Calculated properties

1. Ba4Cu2O3S3 in P1: PW91 computed maximum gap around the Fermi energy 0.224 eV, computed HOMO-LUMO gap 0.224 eV
2. Zr2SiGe in P21/m, (010) surface, 5.8 Å film: PBE mean density of states in a window of roughly ±0.2 eV centred on EF 0.420 states/eV per atom
3. Sc3YAl2N6 in C2, Sn substituting for Al (6-fold site), 1 in 6: optB88-vdW (remark: doubtful: it includes the strain energy of another functional's geometry) ΔE_sub 3.52 eV
4. BiSb (bismuth antimonide) in R3m, (11-20)-oriented surface, d_slab = 11.2 Å: PBEsol+D3(BJ) WF 4.25 eV
5. InGaAs2 in Pmc2_1: AM05 computed E_gap 0.00 eV; vs measured: Ga0.5In0.5As (alloy, F-43m): band gap = 0.81 eV
6. (110) VW2Si6 surface in Immm, d_slab = 8.8 Å: WC (remark: doubtful: it includes the strain energy of another functional's geometry) E_surf 2.45 J/m2
7. Sn3Si2Ge11 in Pm: PBEsol formation energy 0.06 eV per atom
8. brookite (titanium dioxide), (010)-oriented surface, d_slab = 9.2 Å: LDA conduction band minimum below the vacuum level 5.73 eV; vs measured: TiO2 (phase not stated): electron affinity = 4.1 eV
9. (11-20) In2Ga3As5 surface in R3m, d_slab = 4.1 Å: r²SCAN+D3(BJ) (remark: doubtful: it includes the strain energy of another functional's geometry) E_surf 0.60 J/m2
10. Sn4C3Ge in R3m, (11-20) surface, 5.7 Å film: r2SCAN WF 4.47 eV
11. AgTe3 in Im-3m: PBEsol volume 27.8 Å³/atom; vs measured: AgTe3 (R3m): volume = 28.44 Å³/atom (diffraction)
12. BaMg14Ga in Amm2: LDA a 10.14 angstrom, b-axis length 6.276 angstrom, c-axis length 11.68 angstrom
13. GeBi2Te4 in R-3m, sheet, 2 layers: vdW-DF-cx computed E_gap 0.68 eV; vs measured: bulk GeBi2Te4 (R-3m): band gap = 0.2 eV (0 K)
14. Ga3AlO6 in Cm, v_O (q = 0) defect (site 5 of 6), 30-atom simulation cell: PBE computed maximum gap around the Fermi energy 2.387 eV, computed HOMO-LUMO gap 2.387 eV; vs measured: Al0.5Ga1.5O3 (alloy, monoclinic beta, C2/m): band gap = 5.15 eV (film, XPS energy loss onset)
15. SiGe in P1, Mg substituting for Si (site 3 of 4), 1 in 16: PET-OMat-S (machine-learned potential) ΔE_sub 1.50 eV
16. Mg2Zn3O5 in Imm2: PBEsol a 3.233 angstrom, b-axis length 16.09 angstrom, c-axis length 4.560 angstrom, crystallographic density Dx 4.548 g/cm3, mean nearest-neighbour (NN) spacing 1.970 angstrom, average distance between Mg and its 4 nearest neighbours 1.969 angstrom
17. Ag (silver), (001)-oriented surface, d_slab = 8.1 Å: LDA mean density of states in a window of roughly ±0.2 eV centred on EF 0.289 states/eV per atom
18. ZrSSe in P3m1: LDA (remark: doubtful: it includes the strain energy of another functional's geometry) formation energy -1.51 eV per atom
19. Cd3Hg3Se2Te4 in P3m1, v_Hg (q = 0) defect (site 2 of 3), 36-atom simulation cell: PBE mean outward relaxation of the nearest neighbours around the defect -0.040 angstrom, greatest distance moved by any host atom 0.176 angstrom
20. (11-20) MgZn3O4 surface in R3m, d_slab = 8.1 Å: HSEsol computed E_gap 3.17 eV; vs measured: MgZn3O4 (alloy, P63mc): band gap = 3.83 eV (film, optical absorption)
21. MoW5C3Si3 in P31m: SevenNet-0 (machine-learned potential) Hill-averaged shear modulus GH 74.01 GPa, Young's modulus (Voigt–Reuss–Hill average) 203.1 GPa, maximum zone-centre phonon frequency ω_max of the modelled cell 654.8 1/cm, mixing enthalpy with respect to P-6m2 Mo2CSi and P-6m2 W2CSi -12.67 meV/atom
22. HgBrI in P-4m2, Te_Br defect, x_Te = 12.5%: HSE06@PBE computed HOMO-LUMO gap 0.822 eV, total spin moment ms of the cell 1 μ_B, maximum local spin moment 0.298 μ_B
23. Pb4TeSSe2 in I4/mmm: revPBE formation energy -0.47 eV per atom
24. BaTiO3 (barium titanate) in Amm2: r²SCANh computed maximum gap around the Fermi energy 3.322 eV, computed HOMO-LUMO gap 3.322 eV; vs measured: BaTiO3 (P4mm): band gap = 3.3 eV (n-type)
25. (110) MgLu2Ga surface in Fm-3m, d_slab = 5.0 Å: PBEsol computed E_gap 0.00 eV
26. (11-20) Al4P3As surface in R3m, d_slab = 9.8 Å: PBE+D3 conduction band minimum below the vacuum level 4.77 eV
27. (001) rocksalt sodium fluoride surface, d_slab = 4.5 Å: HSE06@PBE computed E_gap 7.69 eV; vs measured: bulk NaF (Fm-3m): optical gap = 10.71 eV
28. (100) NbTi surface in Cmmm, d_slab = 8.1 Å: PBEsol computed E_gap 0.00 eV
29. HfZrC2 in P4/mmm, v_C (q = 0) defect (next to 4 Hf and 2 Zr), 32-atom simulation cell: PBE mean outward relaxation of the nearest neighbours around the defect 0.082 angstrom, greatest distance moved by any host atom 0.089 angstrom
30. ZnHgSeTe in Pmm2, v_Se (q = 0) defect, biaxial ε∥ = +0.5% on (100) ≡ {100}_tet, 32 atoms/cell, μi from the pure elements: SevenNet-0 (machine-learned potential) ΔEf 1.63 eV
31. La2NP in R-3m, +1% biaxial strain in the (0001) plane ({111} of the parent cubic lattice): r2SCAN (remark: doubtful) mean density of states in a window of roughly ±0.4 eV centred on EF 0.090 states/eV per atom
32. ZrTiSi2 in Pmn21: LDA (remark: doubtful: it includes the strain energy of another functional's geometry) formation energy -0.92 eV per atom